DFT-LDA predicts that MgMnGe [P4/nmm, #129] has an average DOS within approximately ±0.4 eV of the Fermi level of 0.680 states/eV per atom, a spin polarization ratio near the Fermi energy of -11.56 % and a maximum atom-resolved spin moment of 3.164 μB. In the lab, MgMnGe (P4/nmm) shows an ordered moment of 3.3 μB (for Mn, give or take 0.1, if the moments lie in the basal plane, at 2 K, by neutron diffraction).
SOGGA predicts that PtTe5 [P2/m, #10] has an average DOS within approximately ±0.4 eV of the Fermi level of 0.377 states/eV per atom.
HISS predicts that Ti2Co3NiAl6 [I4mm, #107] has an average DOS within approximately ±0.4 eV of the Fermi level of 0.276 states/eV per atom.
GGA-PBEsol gives Pb5Se7 [C2/m, #12] (with the lattice vectors of Sn5Se7) an average DOS within approximately ±0.4 eV of the Fermi level of 0.473 states/eV per atom.